Simulation summary

compound & symmetry & case & functional & remark & result & expt. \\
\hline
orthorhombic ordered InTe0.5S0.5 & Fmmm & - & DFT (r2SCAN) & - & E_form -0.4 eV atom⁻¹ & - \\
trigonal SSeW & P-3m1 & -1% [11-20] uniaxial strain & DFT (LDA) & doubtful & CBM effective mass 0.48 m0 & - \\
orthorhombic MgN2Si & Pna2_1 & +2.4% [010] uniaxial strain & PBE+D3 & - & theoretical E_gap 4.1 eV & unstrained MgN2Si (Pna21): band gap = 5.6 eV (X-ray emission and absorption) \\
BaAu4S6 & R-3m & - & DFT-PBE & - & theoretical E_gap 0.0 eV & - \\
Sc4InN5 & R-3m & +0.75% uniaxial strain along [11-20] & DFT (r2SCAN) & - & volume 12 Å³ per atom & - \\
GeSSe & - & ultrathin sheet & DFT-PBE & - & avg. NN distance rNN 2.483 Å; vertical height h between the lowest and highest atoms 3.080 Å; unit-cell parameter a 3.545 Å; b lattice parameter 6.109 Å; mean distance d_avg of the 6 nearest atoms from the Ge site 2.507 Å & - \\
orthorhombic AsPd2 & Cmc2_1 & (001)-plane biaxial strain: +1.5%, cell clamped out of plane & DFT (r2SCAN) & - & avg. NN distance rNN 2.501 Å; distance from arsenic to the closest atom in its first coordination shell 2.484 Å; longest center-to-vertex distance in the As coordination polyhedron 3.044 Å & - \\
monoclinic Ni3PdSi4 & Pm & (100) in-plane biaxial strain of +0.75% & GFN1-xTB (tight binding) & doubtful: it relaxed to a cell whose proportions differ from the given one's by over 8% & ΔE vs. the undeformed cell 0.791 meV/atom; ⟨σ∥⟩ (tension positive) 0.715 GPa & - \\
cubic MgO6ReSr2 & Fm-3m & - & SevenNet-l3i5 (machine-learned potential) & - & volume 13 Å³ per atom & MgO6ReSr2 (I4/mmm): volume = 12.30 Å³/atom (diffraction) \\
moschelite (HgI) & - & +0.75% [100] uniaxial strain & rev-vdW-DF2 & - & theoretical lowest direct band-gap energy E_dir 1.679 eV & - \\
S2Sn & - & ultrathin sheet, uniaxial strain εxx = +1%, x ∥ shortest lattice vector & MACE-MPA-0 (machine-learned potential) & without LO-TO splitting & ω_max(Γ) 317 1/cm & - \\
cubic CsF3Mn & Pm-3m & - & DFT-PBEsol & - & unit-cell parameter a 4.288 Å; mass per unit volume 5.156 g/cm3; avg. NN distance rNN 2.322 Å & a = 4.328 Å (cubic perovskite (CsF3Mn II), high-pressure phase quenched to ambient conditions) \\